Computed values

According to r²SCAN+D3(BJ), wurtzite-kesterite Ag2ZnSiS4 (-3% strain along [001], no Poisson relaxation) has a theoretical band gap of 2.42 eV. Experimentally, unstrained Ag2ZnSiS4 (Pc) has an optical gap of 3.28 eV. According to r2SCAN, SnS2 (Fd-3m, no. 227) has a lowest zone-centre optic mode frequency (negative when imaginary) of 63.65 cm⁻¹, an average κL at room temperature of 6.487 W/(m K) and a mean phonon thermal conductivity κph at room temperature, excluding phonon-isotope scattering of 6.596 W/(m K). Experimentally, SnS2 (P-3m1) has a thermal conductivity of 3.45 W/(m K) (nanostructure, 16 nm, in the basal plane, 295 K, microfabricated thermoelectric measurement platform).